C8H4B2S6 (P21/c): calculated and measured properties

### Volume
| source | value | notes |
|---|---|---|
| r2SCAN+rVV10 | 14.71 Å³/atom | calculated |
| lab | 15.02 Å³/atom | 173 K, diffraction |